Computed values

With BEEF-vdW, we obtain for a substitutional germanium impurity at the aluminum site (GeAl) (site 2 of 3) in Al10Ba7 [R-3m, rhombohedral] (substituted fraction x = 1/20) (remark: doubtful: it includes the strain energy of another functional's geometry) a substitution energy of -0.60 eV.
Calculations on Ti2ZrMoSe8 [C2/m] with HSE06 yield an electronic DOS in a window of about ±0.4 eV centered on the Fermi energy of 0.187 states/eV per atom and a largest local magnetic moment (spin contribution) of 1.761 Bohr magnetons.
Calculations on Pb2Zn2KRb3 [Pm, monoclinic] with PET-OMat-S (machine-learned potential) yield an enthalpy of formation of -0.12 eV/atom.
With PET-OMat-S (machine-learned potential), we obtain for Ti2NbC [C2/m] an enthalpy of formation of -0.43 eV/atom.
Calculations on CoFe3B4 [Cm, monoclinic] with PET-OMat-S (machine-learned potential) yield a bulk modulus B_0 of 254 GPa.
Calculations on BaPt3As [Cmcm] with HSE06 (remark: doubtful: it includes the strain energy of another functional's geometry) yield an enthalpy of formation of -0.77 eV/atom.
With r²SCAN, we obtain for a substitutional indium impurity at the iridium site (InIr) in post-perovskite calcium iridate (substituted fraction x = 1/6) an electronic DOS in a window of about ±0.4 eV centered on the Fermi energy of 0.499 states/eV per atom.
With HSE06, we obtain for the (11-20) surface of B8 magnesium telluride (6.3 Å thick film) a VBM depth below vacuum of 5.92 eV.
Calculations on BaRa3F8 [Pm-3m] with HISS yield a bulk modulus B_0 of 57 GPa.
With r2SCAN+SOC, we obtain for a substitutional tin impurity at the gallium site (SnGa) (next to 8 Ga and 4 Hf) in Ga5HfMg2 [C2/m, monoclinic] (substituted fraction x = 1/20) an electronic DOS in a window of about ±0.4 eV centered on the Fermi energy of 0.351 states/eV per atom.
In the lab, TeO2 (P41212) shows a volume of 14.66 Å³/atom (diffraction). With AM05, we obtain for alpha-tellurium dioxide an atomic volume of 14.9 A^3/atom.
With LDA, we obtain for a substitutional sulfur impurity at the arsenic site (SAs) (next to 1 Al and 3 In) in AlIn2As2Sb [Cm, monoclinic] (substituted fraction x = 1/12) a theoretical occupied-unoccupied gap of 0.000 eV.
With HSE06, we obtain for a substitutional indium impurity at the aluminum site (InAl) (site 4 of 5) in Al5Ga3P2As6 [R3m, rhombohedral] (substituted fraction x = 1/15) a theoretical largest energy gap near the Fermi level of 1.841 eV and a theoretical occupied-unoccupied gap of 1.841 eV.
Calculations on a substitutional indium impurity at the gold site (InAu) in Au2Sr3 [R-3, rhombohedral] (substituted fraction x = 1/12) with HSE06 yield a substitution energy of 0.91 eV.
With LDA, we obtain for WS2O [Cmme, orthorhombic] (remark: doubtful: it includes the strain energy of another functional's geometry) a mixing energy relative to WO3 and WS3 in the P4/nmm structure of -11.78 meV/atom.
Calculations on Al3PtMg3Ge2 [P-62m, hexagonal] with r²SCAN yield an enthalpy of formation of -0.50 eV/atom.
With r²SCAN, we obtain for a neutral V-on-Ti antisite in TiV2Sb [P42/mmc] (32-atom cell) an average nearest-neighbor outward relaxation at the defect site of -0.075 angstrom and a max. displacement of host atoms of 0.075 angstrom.
With HSE06, we obtain for SrBaB2F10 [Imm2, orthorhombic] an electron band mass of 0.55 m0.
Calculations on HgNa2Se2 [I4/mmm, tetragonal] with HSE06 yield an atomic volume of 30.0 A^3/atom.
Calculations on IrLaO5 [C2/c, monoclinic] with HSE06 yield an electronic DOS in a window of about ±0.4 eV centered on the Fermi energy of 0.017 states/eV per atom and a largest local magnetic moment (spin contribution) of 0.763 Bohr magnetons.
Calculations on Au2Pd2Mo [P-3m1, trigonal] with PBEsol yield a wavenumber of the lowest-lying optical phonon at the Brillouin zone centre (negative if imaginary) of 34.02 cm^-1.
Calculations on MnP-type IrSi [Pnma] with LDA yield an electronic DOS in a window of about ±0.2 eV centered on the Fermi energy of 0.446 states/eV per atom.
Calculations on the (001) surface of Ir4In2CaGe4 [I-42m, tetragonal] (13.1 Å thick film) with r²SCAN yield a surface formation energy of 1.79 J m⁻².
Calculations on VMo2TaS8 [Pmm2] with r2SCAN+rVV10 yield an electronic DOS in a window of about ±0.4 eV centered on the Fermi energy of 0.470 states/eV per atom.
Calculations on the (001) surface of Pb5Sn2Se7 [C2/m] (9.5 Å film) with r²SCAN (remark: doubtful: it includes the strain energy of another functional's geometry) yield a surface formation energy of 0.25 J m⁻².
With rVV10, we obtain for a 2D form of BiSBr (bismuth sulfobromide) [P2_1/m, monoclinic] (1L nanosheet) an electron band mass of 0.27 m0.
Calculations on a substitutional copper impurity at the nickel site (CuNi) (next to 3 B and 10 Ni) in Ni3B (trinickel boride) [P1, triclinic] (substituted fraction x = 1/24) with r²SCAN yield an electronic DOS in a window of about ±0.4 eV centered on the Fermi energy of 0.792 states/eV per atom.
With PBEsol, we obtain for a neutral selenium-site vacancy (VSe) in Zn2CdSSe2 [I-4m2, tetragonal] (30-atom supercell, elemental reference states) an E_form of 2.51 eV.
With PBEsol, we obtain for a neutral Zr vacancy in HfZrCGe [P-6m2] (32-atom cell, from the pure elements) (remark: doubtful) an E_form of 4.93 eV.
Calculations on V2Ta3Si [Cmmm, orthorhombic] with r²SCAN yield an enthalpy of formation of -0.18 eV/atom.
With HSE06, we obtain for Sr4MgZnSb4 [Cm] a unit-cell edge length a of 17.71 angstrom, a b-axis lattice constant of 4.715 angstrom, a c-axis length of 7.982 angstrom, a mass density of 4.622 g/cm^3, a mean nearest-neighbour distance of 3.018 angstrom and a lattice angle β of the conventional cell of 90.94 deg.
With rVV10, we obtain for SnGe3S4Se4 [P222, orthorhombic] an orientationally averaged effective hole mass (harmonic average) of 2.402 m0, a highest Gamma-point phonon wavenumber of the calculated cell of 397.8 cm^-1 and a mixing energy relative to SnSSe and GeSSe in the Pccm structure of 6.835 meV/atom.